We ran PBE0 on rhombohedral LuBO<sub>3</sub> (lutetium orthoborate) (R-3c) and found that its calculated minimum direct band gap is 6.22 eV, its D<sub>calc</sub> is 6.04 g cm⁻³ and its energy above the convex hull of competing phases is 96 meV atom⁻¹. Experiment gives LuBO3 (phase not stated) a density of 6.9 g/cm³.

When LiLaCu2O4 (I4/mmm) is calculated with r2SCAN+U, the magnetic moment is 0.00 μ_B/atom.

We ran G0W0 from r2SCAN (with r2SCAN's spin-orbit coupling added) on tetragonal lead titanium oxide and found that its calculated minimum direct band gap (G0W0+SOC) is 3.89 eV and its calculated G₀W₀+SOC gap difference E<sub>g</sub>(direct) − E<sub>g</sub>(fundamental) is 0.58 eV.

When monoclinic W<sub>2</sub>As<sub>4</sub>Te<sub>3</sub>Se (Pm) is calculated with r2SCAN+rVV10, the magnetic moment is 0.00 μ_B/atom.

When Fe7Al6 (P-1) is calculated with r2SCAN, the maximum on-site magnetic moment is 2.77 μ_B, the magnetisation μ<sub>0M</sub> is 0.00 T, the magnitude of the spin polarisation of the Fermi-level density of states is 0.00 % and the energy by which FM order is favored over the best competing order is -4 meV per magnetic atom.

When monoclinic InSbSe<sub>3</sub> (C2/m) (temperature: 600, bands: hse06, carriers: electrons, doping: 19) is calculated with strained cells' stresses (r2SCAN+rVV10), the P-wave modulus (AMSET input) is 47 GPa.

We ran HSE06 on rhombohedral yttrium oxide fluoride (R-3m) and found that its calculated band gap is 6.66 eV. When YOF (R-3m) is measured, the band gap is 7.2 eV (powder).

We ran r2SCAN+rVV10 on the (0001) rhombohedral Mn<sub>3</sub>Tb<sub>4</sub>GeO<sub>14</sub> surface (R-3m) (remark: may be polar) and found that its specific surface energy is 1.76 J/m².

We ran r2SCAN on monoclinic NbAu<sub>2</sub>CuTeSe<sub>3</sub> (Cm) and found that its mean atomic volume is 26.7 A^3/atom.

We ran r2SCAN on orthorhombic Hf<sub>2</sub>MgYN<sub>4</sub> (Imma) and found that its reflectance difference between polarizations at 633 nm is 2 points, its ⟨ε<sub>2</sub>^inter⟩ (λ = 800–2500 nm) is 1.4, its spectrally averaged (700–1350 nm) volume-normalised absorption of a small nanosphere in water is 35.2 μm² per μm³ and its spectrally averaged (400–700 nm) volume-normalised absorption of a small nanosphere in water is 4.5 μm² per μm³.

We ran r2SCAN+rVV10 on orthorhombic Sn<sub>2</sub>NiTl<sub>2</sub>Cs<sub>2</sub>Te<sub>9</sub> (Fmmm) and found that its K<sub>0</sub> is 22 GPa.

When monoclinic PtSrAs<sub>2</sub> (P2<sub>1</sub>/c) is calculated with r2SCAN, the D<sub>calc</sub> is 7.17 g cm⁻³, the energy above the convex hull of competing phases is 58 meV atom⁻¹ and the atomization energy per atom is 4.23 eV atom⁻¹.